{"compound": "Ti3S3Se2Te", "space_group": "P3m1", "method": "LDA", "V/N [Å³/atom]": 19.7}
{"compound": "SrCa2Cd3Se6", "space_group": "C2", "method": "r2SCAN", "mean separation ⟨d⟩ between calcium and its 6 closest neighbors [angstrom]": 2.959, "mean separation ⟨d⟩ between cadmium and its 6 closest neighbors [angstrom]": 2.894}
{"compound": "Al4CO4", "space_group": "Cmc2_1", "system": "under uniaxial strain of -2% in the [010] direction", "method": "r2SCAN", "static εr": 6.0}
{"compound": "ordered HfS1.25Se0.75", "space_group": "Pm", "method": "rVV10", "remark": "without LO-TO splitting", "highest optical phonon frequency at Γ [cm^-1]": 308}
{"compound": "Mo3Pt intermetallic", "space_group": "P2/m", "method": "r2SCAN", "N(E) within ~0.2 eV of EF [states/eV per atom]": 0.824, "average Fermi velocity [10⁵ m/s]": 3.974}
{"compound": "orthorhombic ScLaO3", "system": "under uniaxial strain of +2.4% in the [010] direction, other dimensions fixed", "method": "r2SCAN+D3(BJ)-ATM", "energy relative to the unstrained structure [meV atom⁻¹]": 6.110, "uniaxial stress (tension positive) [GPa]": 5.929}
{"compound": "TiRh2Cu intermetallic", "space_group": "P4/mmm", "method": "LDA", "E_form [eV/atom]": -0.55}
{"compound": "YKPo2", "space_group": "P6_3/mmc", "method": "r2SCAN", "V/N [Å³/atom]": 38.4}
{"compound": "PdZr2", "space_group": "I4/mcm", "method": "PBEsol", "V/N [Å³/atom]": 19.5, "measured": "PdZr2 (I4/mmm): volume 19.87 Å³/atom (diffraction)"}
{"compound": "ordered Hf0.5Zr0.25Ti0.25SSe", "space_group": "C2/m", "method": "SevenNet-0+D3(BJ) (machine-learned potential)", "lowest optical phonon frequency at Γ (imaginary shown as negative) [cm^-1]": 54.37}
{"compound": "NaZnSeH", "space_group": "R-3m", "system": "+1.5% biaxial strain in the (11-20) plane, other dimensions held", "method": "M06-SX", "calculated band gap Eg [eV]": 3.57}
{"compound": "LaHSe2", "space_group": "P21/m", "system": "on the lattice of LaHS2", "method": "PBEsol+D3(BJ)", "calculated band gap Eg [eV]": 1.54}
{"compound": "Nb4Ru3Mo2 intermetallic", "space_group": "P-3m1", "method": "PBEsol", "V/N [Å³/atom]": 15.6}
{"compound": "ordered Ga0.25Al0.75P0.75Sb0.25", "space_group": "Cm", "system": "under uniaxial strain of -3% in the [010] direction", "method": "r2SCAN", "lowest optical phonon frequency at Γ (imaginary shown as negative) [cm^-1]": 63.61}
{"compound": "Ba2N2Br", "space_group": "C2/c", "method": "LDA", "remark": "doubtful: it includes the strain energy of another functional's geometry", "E_form [eV/atom]": -1.47}
{"compound": "Y2ScPt6Pd3 intermetallic", "space_group": "C2/m", "system": "+1.5% biaxial (010) strain at constant perpendicular cell length", "method": "PBEsol", "N(E) within ~0.4 eV of EF [states/eV per atom]": 0.701, "energy relative to the unstrained structure [meV atom⁻¹]": 9.474, "half-trace of the in-plane stress tensor (compression negative) [GPa]": 5.926}